First-principles data

According to MEAM (force field), MnCoNi2 [Pmmm] (ε_[100] = -0.8%, uniaxial) has a cell volume per atom of 11.3 A^3/atom.
At the PBEsol level, Ce3In [Pm-3m] (under biaxial strain of +1.5% in the (110) plane) shows a net magnetization of 0.59 μB per atom.
According to LDA, RuCoNi2Al4 [R-3m] has a net magnetization of 0.00 μB per atom.
At the PBE+D3(BJ) level, MoPtS4 [P-6m2] shows a D_calc of 6.466 g/cc, a mean nearest-neighbour distance of 2.419 Å, a unit-cell parameter a of 3.247 Å, a length of lattice vector c of 11.80 Å and a Pt-site bond length averaged over the 6 nearest neighbours of 2.414 Å.
According to HSE06, a sheet of Bi2SbAsSe3Te3 (biaxial in-plane strain ε = +2%) has a calculated VBM–CBM gap of 0.99 eV.
According to PBE+D3(BJ), TiPtTe4 [P2/m] has a cell volume per atom of 25.5 A^3/atom.
According to LDA, ScGaAl2N4 [P-42m] has a directionally averaged hole effective mass (harmonic mean) of 2.633 m₀.
According to PBE, HfMoN2 [P-6m2] (under biaxial strain of +1% in the (0001) plane) has a unit-cell parameter a of 3.035 Å, a length of lattice vector c of 5.516 Å, a D_calc of 11.42 g/cc, a mean nearest-neighbour distance of 2.211 Å, a shortest Hf–neighbor distance in the first coordination shell of 2.268 Å and a largest Hf–ligand distance in the first coordination shell of 2.268 Å.
According to r2SCAN, BaAgBi [P63/mmc] (P = 0.5 GPa) has a volumetric strain of -1.341 %.
According to PBEsol, wolframite nickel tungsten oxide (+3% [100] uniaxial strain, lateral dimensions fixed) (remark: not the ground state) has a highest spin moment of any atom of 1.518 μB, an energy relative to the unstrained structure of 6.599 meV/atom and a uniaxial stress (tension positive) of 6.609 GPa. Experiment gives unstrained NiWO4 (P2/c) an ordered moment of 2.25 μB (single crystal, for Ni, single-crystal neutron diffraction).
According to r²SCAN+D3(BJ), gray elemental selenium has a cell volume per atom of 27.0 A^3/atom. Experiment gives Se (P3121) a volume of 27.10 Å³/atom (diffraction).
According to HSE06@PBE, In2Al2S3Se [Pm] (under biaxial strain of -0.75% in the (010) plane) has a calculated minimum direct band gap of 2.506 eV.
At the PBEsol level, Ge5Si2C [P3m1] (ε_[11-20] = -3%, uniaxial) shows a mean transverse strain ε_trans of 0.696 %.
At the r2SCAN level, antifluorite dirubidium selenide [Fm-3m] shows a cell volume per atom of 43.5 A^3/atom. In the lab, it shows a volume of 42.97 Å³/atom (diffraction).
At the PW91 level, orthorhombic Ca3NAs shows an effective mass of electrons of 0.33 m₀.
According to PBEsol, InGa2AlP4 [Cm] (shear strain of +3% between the [010] and [001] directions) has an energy relative to the unstrained structure of 2.655 meV/atom and a τ of 1.322 GPa.